Computed values

Hf3S4SeTe in Cm, freestanding sheet, 1L by HSE06+D3 -> theoretical E_g (direct) 0.969 eV
Co8Ga in I4/mmm, (001) face, 7.0 Å thick layer by SOGGA -> work function Φ 4.7 eV
InGa7P7As in Cm, neutral P-on-Ga antisite defect (site 3 of 4), 32-atom cell, μ_i = μ_i(pure element) by DFT (r2SCAN) -> E_form 3.0 eV
Mn3Co in Fm-3m, (110) face, 4.0 Å thick layer by PBEsol+DMFT -> maximum dynamically screened moment of a d shell in the paramagnetic state 3.893 μB, largest instantaneous d-shell moment m_inst 3.971 μB
CrSeBr in Pmmn by r2SCAN-L (remark: doubtful: it includes the strain energy of another functional's geometry) -> E_f -0.9 eV/atom
Cd3Zn2S5 in C2, (100) face, 13.4 Å thick layer by hybrid DFT (HSE06) -> electron affinity 4.6 eV
Ni3Te2Se4 in C2/m, (110) face, 7.2 Å thick layer by r2SCAN+rVV10 -> work function Φ 5.4 eV
In5As2Sb3 in C2/m, neutral native In interstitial, 30-atom supercell by hybrid DFT (HSE06) -> DOS within ~0.4 eV of E_F 0.377 states/eV per atom
YCuAl in P-62m by DFT (r2SCAN) (remark: doubtful: the cell's symmetry or starting geometry may have kept it from a lower structure) -> cell length a 7.154 Å, cell length c 3.861 Å [observed: a = 7.042, c = 4.032 Å (polycrystal, X-ray powder diffraction)]
RuCoNi in C2/m by DFT (r2SCAN) -> cell length a 10.63 Å, unit-cell edge length b 2.616 Å, cell length c 5.257 Å, ρ 10.26 g/cm³, average nearest-neighbor distance 2.483 Å, lattice angle β of the conventional cell 104.2 °
Cu3AsS4 in P-43m, Pb substitutional on Cu, on 1 of 12 sublattice sites by DFT-PBEsol -> DOS within ~0.4 eV of E_F 0.432 states/eV per atom
Rh3Zn in R-3m, Au substituting for Zn (site 2 of 2), 1 in 9 by DFT (r2SCAN) -> cell length a 5.381 Å, cell length c 19.76 Å, ⟨d⟩ from the doped site to its 12 NNs 2.726 Å, relative change in volume per atom 0.895 %
CaCuBi in P6_3mc, Te substitutional on Bi, on 1 of 8 sublattice sites by SG4 (remark: doubtful: it includes the strain energy of another functional's geometry) -> ΔE_sub -0.4 eV
Zr4V8W4C5N3 in Fmm2 by DFT-PBEsol -> DOS within ~0.4 eV of E_F 0.497 states/eV per atom, mixing enthalpy with respect to Pmma ZrV2WN2 and Pmma ZrV2WC2 24.45 meV atom⁻¹
HfZr3N2 in Cmmm, Sn substitutional on Hf, on 1 of 4 sublattice sites by DFT (r2SCAN) -> ΔE_sub 3.0 eV
Sc3RuGa2AlZn2 in Amm2 by DFT-PBEsol -> average volume per atom 17 A^3/atom
Zr2TiN2 in C2/m by r2SCAN+SOC (remark: doubtful: it includes the strain energy of another functional's geometry) -> E_f -1.6 eV/atom
Fe3NiB2 in Fmm2 by r2SCAN+rVV10 -> DOS within ~0.4 eV of E_F 0.434 states/eV per atom, spin polarization near the Fermi level -38.19 %, maximum local spin moment 2.510 μB
Sc6Ge2PTe3 in C2/m, neutral Te vacancy (site 1 of 2), 36-atom cell, from the pure elements by DFT-PBEsol -> E_form 3.5 eV
LaIrRhSb2 in P4/nmm, (100) face, 9.1 Å thick layer by DFT (r2SCAN) -> average nearest-neighbor distance 2.678 Å, distance between the top and bottom atomic planes of the slab 7.526 Å, closest atom–atom distance 2.558 Å
KNaGdTaO5 in P4/nmm, (100) face, 8.5 Å thick layer by DFT-PBEsol -> magnetization M 0.8 μ_B/atom
CrV2MoO6 in R3 by SOGGA (remark: not the ground state; doubtful) -> theoretical HOMO-LUMO energy gap ΔE_HL 0.000 eV
ScCoPdAl in F-43m by DFT (r2SCAN) -> cell length a 6.204 Å
AcHO2 in P21 by SevenNet-l3i5 (machine-learned potential) (remark: doubtful) -> average volume per atom 15 A^3/atom
Au2CuSn3 in Cmcm, (010) face, 11.2 Å thick layer by DFT-PBEsol -> γ_surf 0.8 J m-2
rock-salt CdS in Fm-3m, C substituting for S, 1 in 16 by DFT-PBEsol (remark: doubtful: the moment doesn't fit the electron count, so bands are partly filled on this k-mesh) -> theoretical HOMO-LUMO energy gap ΔE_HL 0.000 eV
Mn2Ni4Zn3 in C2/m by DFT (r2SCAN) (remark: doubtful: it includes the strain energy of another functional's geometry) -> E_f -0.2 eV/atom
Sn7C in P-43m by r2SCAN+rVV10 (remark: doubtful: it includes the strain energy of another functional's geometry) -> ΔH_mix from the Fd-3m end members Sn and C 401.7 meV atom⁻¹
silicon dioxide in P6_322, Li substitutional on Si, on 1 of 12 sublattice sites by DFT (r2SCAN) -> total magnetic moment per cell 3 μB, maximum local spin moment 0.618 μB
ZrNi4Ga in F-43m, neutral vacant Ni site, 24-atom cell, μ_i = μ_i(pure element) by SevenNet-0 (machine-learned potential) -> E_form 1.0 eV
vacancy-ordered double perovskite cesium hexabromotellurate, (111) face, 12.6 Å thick layer by DFT (LDA) (remark: doubtful: it includes the strain energy of another functional's geometry) -> γ_surf 0.1 J m-2
LuAuSi in P-6m2, (11-20) face, 6.4 Å thick layer by BEEF-vdW (remark: doubtful: it includes the strain energy of another functional's geometry) -> γ_surf 1.3 J m-2